{"formula": "Cs₂HfTe₃", "sg": "Cmcm", "xc": "DFT-r2SCAN", "ρ [g cm⁻³]": 5.03, "decomposition energy (negative if stable) [meV/atom]": -22, "cohesive energy (E_coh) [eV per atom]": 3.68}
{"formula": "Al₂₄SnGe₄TcO₄₈", "sg": "C2/m", "xc": "DFT-r2SCAN", "formation energy per atom [eV per atom]": -2.94}
{"formula": "CsLaSi₂Te₂O₁₂", "sg": "P3̄", "xc": "r2SCAN+rVV10", "atomic volume [Å³/atom]": 14.1}
{"formula": "Rb3Al11O18", "sg": "P21/m", "xc": "r2SCAN+rVV10", "calculated band gap [eV]": 3.87}
{"formula": "RbReO4", "sg": "I41/a", "case": "(110) surface", "xc": "r2SCAN+rVV10", "surface formation energy [J m-2]": 0.33}
{"formula": "Ti₄W₈Au₃", "sg": "I4mm", "xc": "DFT-r2SCAN", "rigidity modulus [GPa]": 101, "modulus of elasticity in tension [GPa]": 263}
{"formula": "Mg₂Hf₂HgB₇", "sg": "P3̄m1", "xc": "DFT-r2SCAN", "ρ [g cm⁻³]": 8.45, "decomposition energy (negative if stable) [meV/atom]": 24, "cohesive energy (E_coh) [eV per atom]": 5.60, "DOS(E_F) [per eV per atom]": 0.13}
{"formula": "Rb2In4Se7", "sg": "P31c", "xc": "r2SCAN+rVV10", "atomic volume [Å³/atom]": 33.7}
{"formula": "InCrNbO₇", "sg": "P3̄", "case": "scheme: MBD-FI, parts: layers", "xc": "HSE06 without dispersion (on r2SCAN+rVV10's structures)", "exfoliation energy per unit area from dispersion-uncorrected HSE06 [meV Å⁻²]": -2.9}
{"formula": "ordered Mg₀.₅Zn₀.₅Te", "sg": "I4̄2d", "xc": "r2SCAN+rVV10", "formation energy per atom [eV per atom]": -0.77}
{"formula": "NdAgO2", "sg": "R-3m", "xc": "DFT-r2SCAN", "rigidity modulus [GPa]": 25, "modulus of elasticity in tension [GPa]": 70}
{"formula": "filled skutterudite YFe₄P₁₂", "xc": "DFT-r2SCAN", "bulk modulus [GPa]": 166, "measured": "bulk modulus 144 GPa (synchrotron powder XRD in diamond anvil cell to 10 GPa)"}